Simulation summary

Crystal	Symmetry	Case	Functional	Remark	Result	observed
ZrSnO4	I41/amd, tetragonal	-	PBE	-	total (electronic + ionic) dielectric constant 31.9	-
Al3P2As(0 1 0) slab	Imm2, orthorhombic	t_film = 5.9 Å	PBE	-	ionization potential (IP) 5.35 eV	-
W2Mo(1 0 0) slab	C2/m, monoclinic	t_film = 9.5 Å	PBE	-	average nearest-neighbour interatomic distance 2.670 Å; separation of the film's two opposite outermost atomic planes 7.662 Å; closest atom–atom distance 2.648 Å	-
WMoIn2As2	C2/m, monoclinic	-	PET-OMat-S (machine-learned potential)	-	E_form 0.28 eV atom⁻¹	-
titanium dioxide (TiO2)	P3121, trigonal	neutral interstitial H atom, supercell size: 27 atoms	PBEsol	-	net spin magnetic moment per cell 0.926 Bohr magnetons; largest single-site spin moment (m_max) 0.212 Bohr magnetons	-
TaMoS2Se2	P-6m2, hexagonal	I replacing Se, substitution level 1/8	r2SCAN	doubtful: it includes the strain energy of another functional's geometry	substitution energy 0.88 eV	-
A15 Nb3Pt	Pm-3n	neutral H interstitial, 32-atom cell, Pt-rich	r2SCAN	doubtful: it includes the strain energy of another functional's geometry	E_f 0.26 eV	-
FeNi3B4	Amm2	-	PBEsol	-	magnetic moment per atom 0.11 μ_B/atom	-
YScInN3	-	(010)-oriented slab, around 7 Å in thickness, indices relative to the ordered structure's axes, outermost Y exchanged for Al	WC	-	computed minimum direct energy gap 0.969 eV	-
GaAl2As2Sb	P3m1	neutral Ga-on-Al antisite (next to 1 As and 3 Sb), 24-atom cell, from the pure elements	SevenNet-l3i5 (machine-learned potential)	-	E_f 0.11 eV	-
CoNi3Si8	Pm-3m, cubic	neutral Ni vacancy, 24-atom supercell, referenced to the pure elements	PET-OMat-S (machine-learned potential)	-	E_f 2.54 eV	-
sodium metasilicate (Na2SiO3)	Cm, monoclinic	neutral Si vacancy, supercell size: 36 atoms	r2SCAN	-	mean outward relaxation of the nearest neighbours around the defect -0.214 Å; largest displacement of a host atom 1.486 Å	-
W2SSe3	P2/m, monoclinic	-	PET-OMat-S+D3(BJ) (machine-learned potential)	-	E_form -0.65 eV atom⁻¹	-
θ-alumina(0 0 1) slab	C2/m, monoclinic	t_film = 22.0 Å	PBEsol+D3	doubtful: it includes the strain energy of another functional's geometry	γ_surf 2.23 J/m2	Al2O3 (phase not stated): mean surface energy = 0.905 J/m² (face)
chromium silicon telluride (CrSiTe3)	R-3, rhombohedral	isolated sheet, 2 ML	LDA	-	CBM depth below vacuum 4.75 eV	-
Al5InP4As2	Cm, monoclinic	-	PBE+D3(BJ)+SOC	doubtful: it includes the strain energy of another functional's geometry	E_form -0.44 eV atom⁻¹	-
alpha-quartz germanium dioxide	-	-	r2SCAN	doubtful: it includes the strain energy of another functional's geometry	E_form -1.72 eV atom⁻¹	formation enthalpy = -551 kJ/mol (hexagonal, 298 K)
bismuth telluroiodide (BiTeI)	P3m1, trigonal	isolated sheet, 1 layer thick	r²SCAN+SOC	doubtful	ionization potential (IP) 6.08 eV	-
Bi4S3Te3	C2/m, monoclinic	-	LDA	doubtful: it includes the strain energy of another functional's geometry	E_form -0.33 eV atom⁻¹	-
BaSrZrRuO6	Pmmm, orthorhombic	-	MACE-MPA-0 (machine-learned potential)	-	bulk modulus 158 GPa	-
orthorhombic lanthanum scandate(0 0 1) slab	Pnma, orthorhombic	t_film = 5.6 Å	r²SCAN+D3(BJ)-ATM	-	computed minimum direct energy gap 3.978 eV	bulk LaScO3 (Pnma): band gap = 6.0 eV (onset of optical conductivity)
Na4Mg4Sb3P	Cm, monoclinic	-	MACE-MPA-0 (machine-learned potential)	-	Voigt–Reuss–Hill shear modulus 11.74 GPa; polycrystalline Young's modulus (Hill) 30.63 GPa; highest phonon frequency at q = 0 for the cell used in the calculation 315.6 cm⁻¹; mixing enthalpy with respect to P63mc NaMgP and P63mc NaMgSb 22.54 meV atom⁻¹; Voigt-Reuss-Hill Poisson ratio ν_VRH 0.305; longitudinal sound speed in the polycrystalline material 4.001 km s⁻¹	-
perovskite BaZrS3	Pnma	-	PBE	-	length of lattice vector a 7.158 Å; length of lattice vector b 10.04 Å; lattice constant c 7.040 Å; mass density 4.264 g/cm^3; average nearest-neighbour interatomic distance 2.677 Å; closest atom–atom distance 2.549 Å	a = 7.061, b = 9.977, c = 7.014 Å (powder XRD, on the paper's own axes)
GaAl5Sb6	Cm, monoclinic	-	PBEsol+D3(BJ)	-	computed width of the largest electronic gap close to EF 0.803 eV; computed energy gap between occupied and unoccupied states 0.803 eV	-